{"formula": "beta-GaO₂H", "sg": "Pmn2₁", "xc": "r2SCAN", "ε_inf": 3.64, "frequency of the lowest-lying optic mode at the zone centre [cm^-1]": 158, "highest Γ-point phonon frequency including LO–TO splitting [cm^-1]": 2968}
{"formula": "NaLuO2", "sg": "C2/m", "xc": "r2SCAN", "ΔH_f [eV atom⁻¹]": -3.06}
{"formula": "PdBaP", "sg": "P6₃/mmc", "xc": "r2SCAN", "magnetic moment [Bohr magnetons per atom]": 0.00}
{"formula": "ordered Sc₀.₅Al₀.₅N", "sg": "P6₃mc", "xc": "r2SCAN+rVV10", "average volume per atom [Å3/atom]": 11.3}
{"formula": "CoNbAs", "sg": "Pnma", "xc": "r2SCAN", "magnetic moment [Bohr magnetons per atom]": 0.27}
{"formula": "α-Zn2V2O7", "sg": "C2/c", "case": "neutral O vacancy, O-rich", "xc": "r2SCAN", "ΔE_f [eV]": 4.05}
{"formula": "Na3YCl6", "sg": "P-31c", "case": "element: Na, temperature: 600, vacancies: 2", "xc": "PET-MAD corrected by r2SCAN+rVV10, by classical dynamics", "remark": "an upper limit", "base-10 logarithm of the sodium tracer diffusivity D* (or its upper bound) at 600 K and 2% vacancies on the Na sublattice, by MD using a DFT-corrected machine-learning potential [cm²/s]": -5.94, "base-10 logarithm of the partial ionic conductivity of sodium at 600 K with 2% of Na sites unoccupied (value or upper bound) [log₁₀ of S/cm]": -0.64}
{"formula": "SnHf₂Sb₃", "sg": "P4̄m2", "case": "(111) slab", "xc": "r2SCAN+rVV10", "surface energy per unit area [J m⁻²]": 0.98}
{"formula": "AgYTe₂", "sg": "P4̄2₁m", "xc": "HSE06", "calculated E_g [eV]": 1.44}
{"formula": "V-phase Ni₄Ti₄Si₇", "case": "(100) slab", "xc": "r2SCAN", "r2SCAN molecular adsorption energy of H₂ [eV]": -0.41}
{"formula": "Sc₄C₂PI", "sg": "R3̄m", "xc": "r2SCAN", "ΔH_f [eV atom⁻¹]": -1.03}
{"formula": "4-coordinated vacancy neighboring one dopant atom in Sc-doped polar HfO₂ for Δμ(O) = −2 eV", "xc": "Our DFT code (r2SCAN, Freysoldt)", "first-electron trap depth [eV]": 2.03, "E_rel (first electron) [eV]": 1.11, "U value of the defect [eV]": 0.345, "binding energy E_bind [eV]": 0.613}
{"formula": "AuPbGe", "sg": "P63mc", "xc": "r2SCAN+rVV10", "density [g/cm3]": 11.25, "atomization energy per atom [eV atom⁻¹]": 3.60, "total density of states (TDOS) at E_F [per eV per atom]": 0.517}
{"formula": "defect chalcopyrite Al₂HgSe₄", "sg": "I4̄", "xc": "DD-RSH-CAM with spin-orbit coupling", "calculated E_g [eV]": 2.79}
{"formula": "isolated Sn atom in bulk Cu subjected to −0.8 GPa at 300 °C", "xc": "Our DFT code (LDA)", "remark": "positive pressure is hydrostatic tension", "binding energy of the solute–vacancy pair [eV]": 0.461, "solute relaxation volume (ΔV_rel) [Å³]": 10.2, "attempt frequency ν_0 [THz]": 3.41, "log₁₀ solute diffusivity (cm²/s)": -18.10}
{"formula": "Rb₂O", "sg": "P3̄m1", "lab value": "Rb2O (Fm-3m): formation enthalpy = -339 kJ/mol (298 K)", "xc": "HSE06+D3", "ΔH_f [eV atom⁻¹]": -1.00}
{"formula": "Si–CH₂–Si dimer with NC on the left and NH₂ on the right at −1% applied strain", "xc": "Quantum ESPRESSO (PBE, equivalent core)", "Si 2p binding energy shift of the right atom [eV]": 0.71}
{"formula": "Na2SiTeO6", "sg": "P-1", "xc": "DD-RSH-CAM with spin-orbit coupling", "calculated smallest vertical gap relative to the band gap E_g, both from DD-RSH-CAM [eV]": 0.08}
{"formula": "NiPdO4", "sg": "P21/c", "xc": "r2SCAN+rVV10", "average volume per atom [Å3/atom]": 9.4}
{"formula": "Sn₃Y₅", "sg": "P6₃/mcm", "lab value": "formation enthalpy = -582.4 kJ/mol (calorimetry)", "xc": "r2SCAN", "ΔH_f [eV atom⁻¹]": -0.87}
{"formula": "ScKO₂", "sg": "R3̄m", "xc": "DD-r2SCANH", "lowest direct band-to-band transition energy minus band gap in DD-r2SCANH [eV]": 0.55}
{"formula": "ZnSe with 15% ZnTe, doped with 10^18.2 cm⁻³ Li, grown at 1000 °C with anion share 1", "xc": "VASP (PBEsol with hybrid band edges)", "acceptor ionization energy E_A [eV]": 0.0764}
{"formula": "AlSb, doped with 10^18.5 cm⁻³ Zn, grown at 400 °C with anion share 0.67", "xc": "VASP (PBEsol with hybrid band edges)", "log₁₀(p/cm⁻³)": 18.45, "acceptor ionization energy E_A [eV]": 0.0335, "supersaturation of the dopant [eV]": -0.0623}
{"formula": "Ni₉S₁₀", "sg": "P3̄m1", "case": "(0001) slab, spin-paired calculation", "xc": "PBE", "WF [eV]": 5.63}